First-principles data

Task: estimate the PBE result for CdGeNSb (P3m1) (remark: without LO-TO splitting).
Answer: top optical phonon 615 cm-1

Task: estimate the LDA result for GdYO3 (P3m1).
Answer: volume 13.2 Å³/atom

Q: What does GFN1-xTB (tight binding) give for SnGeSi4 (Imm2) ((001) plane strained biaxially by +1%)?
A: The volume is 24.1 Å³/atom.

Task: estimate the r2SCAN result for ordered ZnSe0.25S0.25Te0.5 (P2/m) (remark: doubtful: it includes the strain energy of another functional's geometry).
Answer: energy of formation -0.36 eV/atom

Task: estimate the PBEsol result for GaP (R-3m) ((11-20) plane strained biaxially by +1%).
Answer: volume 20.5 Å³/atom
Experiment gives unstrained GaP (F-43m) a volume of 20.24 Å³/atom (diffraction).

Task: estimate the PBE result for Mg3GaN (Pm-3m).
Answer: density of states within about 0.2 eV of the Fermi level 0.311 states/eV per atom, shear modulus (Hill average) 51.77 GPa, Young's modulus (Hill average) 125.3 GPa, elastic constant C11 126.5 GPa, elastic constant C12 45.03 GPa and elastic constant C44 60.80 GPa

Task: estimate the PBE+U+D3(BJ) result for Cu2CdSnO4 (P-3m1).
Answer: density of states within about 0.2 eV of the Fermi level 0.556 states/eV per atom and largest spin moment on one atom 0.002 μB

Q: What does r2SCAN give for CuIn2SnO6 (P-6m2)?
A: The net moment is 0.13 μB/atom.

Q: What does LDA give for LiCdF3 (Pm-3m)?
A: The energy of formation is -2.47 eV/atom.

Task: estimate the PET-OMAD-S+D3(BJ) (machine-learned potential) result for ZnSiN2 (R-3m).
Answer: elastic constant C44 50.29 GPa, Poisson's ratio (Hill average) 0.308, longitudinal speed of sound in a polycrystal 8.339 km/s, transverse speed of sound in a polycrystal 4.393 km/s and elastic Debye temperature 721.2 K

Task: estimate the PBEsol result for Li3SbTe4 (Pm-3m).
Answer: lowest optical phonon at the zone centre (negative if imaginary) -28.67 cm⁻¹

Q: What does PBE give for ordered Ta0.5Nb0.5 (Cmmm)?
A: The density is 12.48 g/cm³, the mean distance to the nearest neighbour is 2.868 Å, the lattice constant a is 3.313 Å, the lattice constant b is 4.682 Å, the lattice constant c is 4.697 Å and the mean distance from the Nb site to its 8 nearest neighbours is 2.871 Å.

Task: estimate the PBEsol result for CPb3 (P-4m2) ((001) plane strained biaxially by +1%) (remark: doubtful).
Answer: energy relative to the unstrained cell 0.994 meV/atom

Q: What does PBE give for ordered W0.5Mo0.5N (Pmm2) (+1.5% strain applied along the [100] axis)?
A: The density of states within about 0.2 eV of the Fermi level is 0.542 states/eV per atom, the mean Fermi velocity is 5.276 10⁵ m/s, the energy relative to the unstrained cell is 3.608 meV/atom and the uniaxial stress, positive in tension is 7.440 GPa.

Task: estimate the RPBE result for rhombohedral Sb.
Answer: highest zone-centre vibration of the computed cell 150.2 cm⁻¹

Task: estimate the PBEsol result for Nb2SiS (Imm2).
Answer: volume 15.8 Å³/atom